According to Hartree-Fock, rhombohedral LiFeHf2O6 in R3 has an incompressibility of 158 GPa. At the BEEF-vdW level, rhombohedral V3FeO6 in R3 shows an E_f of -2.05 eV atom⁻¹. At the LDA level, rhombohedral WCo3Si4 in R3 shows an E_f of -0.47 eV atom⁻¹. According to PBEsol, orthorhombic zirconium(IV) molybdate in Pmn21 (remark: without LO-TO splitting) has a highest phonon wavenumber at q = 0 (without LO–TO splitting) of 998 1/cm. At the AM05 level, hexagonal tungsten silicide in P6222 (+2% (10-10) biaxial strain) shows a volume of 13.6 Å3/atom. As measured, unstrained WSi2 (I4/mmm) has a volume of 13.48 Å³/atom (diffraction). At the r²SCANh level, trigonal Cs4Sn3PbSb4 in P3m1 (-1.6% (10-10) biaxial strain) shows a calculated minimum direct band gap of 0.616 eV. At the HSE06 level, tetragonal Hf2Ir2BiSb in P-4m2 shows a calculated VBM–CBM gap of 0.86 eV. According to rVV10, monoclinic Ga2Te2BrI in Cm has a reciprocal of the direction-averaged inverse hole effective mass of 0.320 m_0, a G_Hill of 8.72 GPa, a Hill-averaged Young's modulus of 22.58 GPa and a polycrystalline Poisson's ratio ν (Hill average) of 0.294. At the rVV10 level, monoclinic titanium triselenide in P21/m (+3.6% [010]/[100] shear strain) (remark: without LO-TO splitting) shows a highest phonon wavenumber at q = 0 (without LO–TO splitting) of 308 1/cm. At the BLYP level, tetragonal BeCuAgGeSe4 in I-4 shows an E_f of -0.36 eV atom⁻¹. According to PBEsol, MoSi2-type Au2Al has a lattice parameter a of 3.323 Å, a c-axis lattice parameter of 8.757 Å, a crystallographic density Dx of 14.46 g/cm3 and a mean nearest-neighbor separation of 2.721 Å. According to AM05, L10 MnNi in P4/mmm has a N(E) within ~0.4 eV of EF of 1.041 states/eV per atom and a maximum site-projected spin moment of 3.170 Bohr magnetons.